With r2SCAN meta-GGA, we obtain for NbMnSi in P6̄2m a V/N of 14.4 A^3/atom. As measured, it has a volume of 14.07 Å³/atom (diffraction).
With r2SCAN meta-GGA, we obtain for RbLaW₂O₈ (rubidium lanthanum tungstate) in C2/m a self-trapped electron level depth of 1.76 eV and a stabilization energy due to electron self-trapping of 0.73 eV.
With PBEsol ΔSCF, scaled to measurement, we obtain for LaSiO₃F in P6̄2c an estimated E_abs (Ce³⁺, lowest 4f→5d) of 4.50 eV.
Calculations on HgSn3SbP in Imm2 with r2SCAN+rVV10 yield a bulk modulus B of 50 GPa.
With r2SCAN meta-GGA, we obtain for SrCrHO₂ in P4/mmm a shear modulus of 104 GPa and a Young's modulus of 251 GPa.
Calculations on TiCoNi₂ in P4/mmm with r2SCAN meta-GGA yield a ΔHf of -0.34 eV/atom.
Calculations on Mn15Ni16Sn in Fm-3m with r2SCAN meta-GGA yield a ΔHf of -0.27 eV/atom.
Calculations on Mg2CdZnS4 in I-42m with r2SCAN+rVV10 yield a density ρ of 3.31 g/cm3, an E_hull (compound itself excluded from the hull) of 36 meV per atom and an atomisation energy per atom of 3.62 eV/atom.